Calculated properties

We ran r2SCAN on Mg3Zn4 (space group P63/m) and found that its modulus of rigidity is 16.2 GPa, its Young's modulus E is 44.5 GPa, its Poisson's ratio σ is 0.37, its mass density is 4.68 g/cm^3, its modulus of hydrostatic compression is 57.8 GPa and its elastic anisotropy index Aᵁ is 0.92.
In the lab, VSr2O4 (I4/mmm) shows a bulk modulus of 135 GPa (powder, Vinet fit). When beta-VSr2O4 is calculated with r2SCAN+U, the modulus of rigidity is 40.4 GPa, the Young's modulus E is 103 GPa, the Poisson's ratio σ is 0.28, the mass density is 4.67 g/cm^3, the modulus of hydrostatic compression is 75.0 GPa and the elastic anisotropy index Aᵁ is 0.25.
When CuPd3Y2Si4 (space group P-4m2) is calculated with r2SCAN, the modulus of rigidity is 50.2 GPa, the Young's modulus E is 134 GPa, the Poisson's ratio σ is 0.34, the mass density is 6.65 g/cm^3, the modulus of hydrostatic compression is 138 GPa and the elastic anisotropy index Aᵁ is 0.29.
We ran r2SCAN on Fe7Cr (space group I4/mmm) and found that its modulus of rigidity is 83.1 GPa, its Young's modulus E is 211 GPa, its Poisson's ratio σ is 0.27, its mass density is 7.82 g/cm^3, its modulus of hydrostatic compression is 153 GPa and its elastic anisotropy index Aᵁ is 0.42.
When ULi3S4 (space group I4/mmm) is calculated with r2SCAN, the modulus of rigidity is 35.4 GPa, the Young's modulus E is 86.9 GPa, the Poisson's ratio σ is 0.23, the mass density is 4.29 g/cm^3, the modulus of hydrostatic compression is 50.8 GPa and the elastic anisotropy index Aᵁ is 0.51.
We ran r2SCAN on Ruddlesden-Popper Cu2K3F7 and found that its modulus of rigidity is 22.7 GPa, its Young's modulus E is 60.4 GPa, its Poisson's ratio σ is 0.33, its mass density is 3.68 g/cm^3, its modulus of hydrostatic compression is 58.2 GPa and its elastic anisotropy index Aᵁ is 0.13.
When Cu2Au2Se7 (space group P-1) is calculated with r2SCAN+rVV10, the modulus of rigidity is 12.8 GPa, the Young's modulus E is 32.4 GPa, the Poisson's ratio σ is 0.27, the mass density is 6.40 g/cm^3, the modulus of hydrostatic compression is 19.0 GPa and the elastic anisotropy index Aᵁ is 3.1.
Measurements on TaLiO3 (R3c) find a Young's modulus of 200 GPa (approximate value). Measurements on TaLiO3 (trigonal, R3c) find a shear modulus of 92.02 GPa (298 K, Hill average of single-crystal elastic constants), a Poisson's ratio of 0.207 (298 K, Hill average of single-crystal elastic constants), a density of 7.45 g/cm³ (single crystal, 298 K) and a bulk modulus of 126.36 GPa (298 K, Hill average of measured adiabatic single-crystal elastic constants). We ran r2SCAN on TaLiO3 (space group P4mm) and found that its modulus of rigidity is 77.3 GPa, its Young's modulus E is 199 GPa, its Poisson's ratio σ is 0.29, its mass density is 6.35 g/cm^3, its modulus of hydrostatic compression is 154 GPa and its elastic anisotropy index Aᵁ is 1.1.
When Cu2ZnAl (space group Pmm2) is calculated with r2SCAN, the modulus of rigidity is 59.2 GPa, the Young's modulus E is 155 GPa, the Poisson's ratio σ is 0.31, the mass density is 7.17 g/cm^3, the modulus of hydrostatic compression is 134 GPa and the elastic anisotropy index Aᵁ is 0.89.
We ran r2SCAN on SnGaV4N2 (space group P-6m2) and found that its modulus of rigidity is 68.6 GPa, its Young's modulus E is 173 GPa, its Poisson's ratio σ is 0.26, its mass density is 6.80 g/cm^3, its modulus of hydrostatic compression is 121 GPa and its elastic anisotropy index Aᵁ is 0.18.
When Al8ScY3 (space group R3m) is calculated with r2SCAN, the modulus of rigidity is 69.6 GPa, the Young's modulus E is 165 GPa, the Poisson's ratio σ is 0.18, the mass density is 3.71 g/cm^3, the modulus of hydrostatic compression is 87.3 GPa and the elastic anisotropy index Aᵁ is 0.04.
We ran r2SCAN on Pt6VY (space group P4/mmm) and found that its modulus of rigidity is 89.3 GPa, its Young's modulus E is 235 GPa, its Poisson's ratio σ is 0.32, its mass density is 17 g/cm^3, its modulus of hydrostatic compression is 214 GPa and its elastic anisotropy index Aᵁ is 0.30.
When Mo4GaLi2Cs3O16 (space group I-42d) is calculated with r2SCAN, the modulus of rigidity is 15.0 GPa, the Young's modulus E is 37.0 GPa, the Poisson's ratio σ is 0.23, the mass density is 4.11 g/cm^3, the modulus of hydrostatic compression is 23.1 GPa and the elastic anisotropy index Aᵁ is 0.18.
We ran r2SCAN+rVV10 on Zr3BiTe (space group P21/m) and found that its modulus of rigidity is 42.9 GPa, its Young's modulus E is 109 GPa, its Poisson's ratio σ is 0.27, its mass density is 8.25 g/cm^3, its modulus of hydrostatic compression is 73.0 GPa and its elastic anisotropy index Aᵁ is 0.98.
When AlCu2Y (space group P63/mmc) is calculated with r2SCAN, the modulus of rigidity is 42.7 GPa, the Young's modulus E is 110 GPa, the Poisson's ratio σ is 0.29, the mass density is 5.83 g/cm^3, the modulus of hydrostatic compression is 82.8 GPa and the elastic anisotropy index Aᵁ is 0.82.
When Sr5P4 (space group Cmce) is calculated with r2SCAN+rVV10, the modulus of rigidity is 28.8 GPa, the Young's modulus E is 71.9 GPa, the Poisson's ratio σ is 0.25, the mass density is 3.77 g/cm^3, the modulus of hydrostatic compression is 47.4 GPa and the elastic anisotropy index Aᵁ is 0.46.
We ran r2SCAN on Ga9Co3Y2 (space group Cmcm) and found that its modulus of rigidity is 75.9 GPa, its Young's modulus E is 188 GPa, its Poisson's ratio σ is 0.24, its mass density is 7.56 g/cm^3, its modulus of hydrostatic compression is 121 GPa and its elastic anisotropy index Aᵁ is 0.07.
When Ni2La2GeSi (space group P-6m2) is calculated with r2SCAN, the modulus of rigidity is 30.3 GPa, the Young's modulus E is 82.1 GPa, the Poisson's ratio σ is 0.35, the mass density is 6.56 g/cm^3, the modulus of hydrostatic compression is 93.1 GPa and the elastic anisotropy index Aᵁ is 0.23.
When MgPt5Ag2 (space group I4/mmm) is calculated with r2SCAN, the modulus of rigidity is 58.3 GPa, the Young's modulus E is 158 GPa, the Poisson's ratio σ is 0.36, the mass density is 16.1 g/cm^3, the modulus of hydrostatic compression is 185 GPa and the elastic anisotropy index Aᵁ is 0.81.
We ran r2SCAN+U on MoWCa2O6 (space group C2/m) and found that its modulus of rigidity is 60.3 GPa, its Young's modulus E is 162 GPa, its Poisson's ratio σ is 0.34, its mass density is 6.17 g/cm^3, its modulus of hydrostatic compression is 173 GPa and its elastic anisotropy index Aᵁ is 2.4.
We ran r2SCAN on BeAg3F5 (space group I4/mcm) and found that its modulus of rigidity is 14.3 GPa, its Young's modulus E is 40.1 GPa, its Poisson's ratio σ is 0.41, its mass density is 6.32 g/cm^3, its modulus of hydrostatic compression is 71.8 GPa and its elastic anisotropy index Aᵁ is 0.09.
We ran r2SCAN on Ba3Mg3Al8 (space group Immm) and found that its modulus of rigidity is 34.9 GPa, its Young's modulus E is 82.7 GPa, its Poisson's ratio σ is 0.18, its mass density is 3.27 g/cm^3, its modulus of hydrostatic compression is 43.4 GPa and its elastic anisotropy index Aᵁ is 0.45.
We ran r2SCAN on Sc6C2Se3S (space group C2/m) and found that its modulus of rigidity is 79.9 GPa, its Young's modulus E is 193 GPa, its Poisson's ratio σ is 0.21, its mass density is 4.52 g/cm^3, its modulus of hydrostatic compression is 111 GPa and its elastic anisotropy index Aᵁ is 0.11.
When AlY3N2 (space group P63/mmc) is calculated with r2SCAN, the modulus of rigidity is 73.8 GPa, the Young's modulus E is 181 GPa, the Poisson's ratio σ is 0.22, the mass density is 4.84 g/cm^3, the modulus of hydrostatic compression is 109 GPa and the elastic anisotropy index Aᵁ is 0.01.